orthorhombic CoTe2 | PBE | unit-cell parameter a: 5.358 Å | unit-cell edge length b: 6.335 Å | cell length c: 3.939 Å | calculated density: 7.804 g/cm3 | average distance from each atom to its closest neighbor: 2.595 Å | shortest nearest-neighbor distance: 2.595 Å; vs measured: a = 5.318, b = 6.319 Å (orthorhombic marcasite, single crystal, 293 K, Pnnm setting, single-crystal X-ray diffraction, on the paper's own axes), density 8 g/cm³ (marcasite, from X-ray cell)
InPS4 (I-4) | LDA | unit-cell parameter a: 5.515 Å | cell length c: 8.911 Å; vs measured: a = 5.6 Å (tetragonal)
LuYO2F2 (R3m), Cl substituting for F (next to 3 F, 1 Lu, 3 O and 3 Y), 1 in 8 | PBEsol | unit-cell parameter a: 3.692 Å | cell length c: 21.46 Å | average distance from the impurity site to the 10 nearest atoms: 2.863 Å | atomic volume change ΔΩ/Ω0: 11.90 %
B1 BaS | PBEsol | unit-cell parameter a: 6.331 Å | calculated density: 4.434 g/cm3 | average distance from each atom to its closest neighbor: 3.165 Å | average bond length from S to its 6 closest atoms: 3.165 Å; vs measured: a = 6.387 Å (rock-salt), density 4.3 g/cm³ (cubic, 293 K)
ordered In0.5Ga0.5P (P3m1) | PBE | unit-cell parameter a: 4.051 Å | cell length c: 19.91 Å
villiaumite (FNa) | PBEsol | unit-cell parameter a: 4.632 Å | calculated density: 2.806 g/cm3 | average distance from each atom to its closest neighbor: 2.316 Å | shortest nearest-neighbor distance: 2.316 Å; vs measured: a = 4.62 Å (cubic), density 2.79 g/cm³ (cubic, single crystal, 298 K)
Al5As6Ga (Pmm2) | PBE | unit-cell parameter a: 4.057 Å | unit-cell edge length b: 12.18 Å | cell length c: 5.728 Å | calculated density: 3.838 g/cm3 | average distance from each atom to its closest neighbor: 2.482 Å | average bond length from As to its 4 closest atoms: 2.483 Å
GeS (R3m) | PBEsol | unit-cell parameter a: 3.760 Å | cell length c: 9.405 Å